Computed values

According to r2SCAN, Ca3 F10 Si1 (C2/m) has a volume of 14.8 Å³/atom. At the r2SCAN level, scheelite-type YVO4 (I4_1/a) shows a volume of 11.8 Å³/atom. Experiment gives YVO4 (I41/amd) a volume of 13.28 Å³/atom (diffraction).